vdW-DF2 gives KSnSb (space group R3m) a volume per atom of 40.7 Å³/atom. As measured, KSnSb (P63mc) has a volume of 35.89 Å³/atom (diffraction).
SOGGA predicts that CuAlTe2 (space group I-42d) has a volume per atom of 26.6 Å³/atom.
PBEsol predicts that hexagonal CrSi2 (at 15 gigapascals) has a volume per atom of 10.9 Å³/atom. Measurements on CrSi2 (P6422) at ambient pressure find a volume of 12.02 Å³/atom (diffraction).
AM05 gives MgHgZnCdTe4 (space group Cm) a volume per atom of 32.9 Å³/atom.
PBEsol+U gives Hf3GeO8 (space group Pmmm) a volume per atom of 11.8 Å³/atom.
PBEsol+D3 predicts that beta-cristobalite-type GeO2 (space group I-42d) has a volume per atom of 15.0 Å³/atom. Experimentally, GeO2 (P42/mnm) has a volume of 9.26 Å³/atom (diffraction).
HSE06 gives Pd2InGa (space group P4/mmm) a volume per atom of 16.0 Å³/atom.
SevenNet-0 (machine-learned potential) gives LaAs2O4I (space group P4/mmm) a volume per atom of 18.1 Å³/atom.
PBEsol predicts that As2OSeS (space group P1) (remark: doubtful: the cells may differ in a second way, such as a distortion that only some of them made, so their differences needn't come from the stated change) has a volume per atom of 20.4 Å³/atom.
r2SCAN-L predicts that CaAg2In (space group Fm-3m) (at 4.5 GPa) has a volume per atom of 20.4 Å³/atom.
optPBE-vdW gives InGa3AlAs5 (space group R3m) a volume per atom of 25.2 Å³/atom.
HSE06 predicts that Ca2BiIO6 (space group R3) has a volume per atom of 15.9 Å³/atom.
MACE-MPA-0+D3(BJ) (machine-learned potential) gives AgNCO (space group Cmcm) (+0.8% equibiaxial strain in (010)) a volume per atom of 15.7 Å³/atom.
EAM (force field) predicts that AgCu5 (space group P4/mmm) has a volume per atom of 13.0 Å³/atom.
revTPSS predicts that Mo3Ru (space group P4/mmm) has a volume per atom of 15.1 Å³/atom.
r²SCAN predicts that Si3CGe2 (space group I-4m2) has a volume per atom of 17.1 Å³/atom.
PBEsol gives Zr2PbO2 (space group I4/mmm) a volume per atom of 16.0 Å³/atom.
HSEsol gives rocksalt LaS (space group Fm-3m) a volume per atom of 24.5 Å³/atom. Experiment gives it a volume of 25.08 Å³/atom (diffraction).
MACE-MPA-0 (machine-learned potential) gives MgCd2HgSSe3 (space group Pm) a volume per atom of 28.7 Å³/atom.
r2SCAN+rVV10 predicts that Cs3TaSe2Po2 (space group Fmm2) has a volume per atom of 45.1 Å³/atom.
vdW-DF3-opt2 predicts that TiRh3 (space group Pm-3m) has a volume per atom of 14.0 Å³/atom. In the lab, it shows a volume of 13.96 Å³/atom (diffraction).
HSE06 gives Au2AgIn (space group P4/mmm) a volume per atom of 18.8 Å³/atom.
GFN1-xTB (tight binding) gives Ge6SiC (space group R3m) (+1% strain applied along the [0001] axis) a volume per atom of 21.2 Å³/atom.
PET-OMat-S (machine-learned potential) predicts that KScTe2 (space group R-3m) has a volume per atom of 33.1 Å³/atom.